USb2 (P4/nmm): theory against experiment

Bulk modulus
- experiment: 68.7 GPa (tetragonal anti-Cu2Sb type, 300 K, powder X-ray diffraction in diamond anvil cell)
- calculated, PBEsol: 84.51 GPa
- calculated, MACE-MPA-0 (machine-learned potential): 76.41 GPa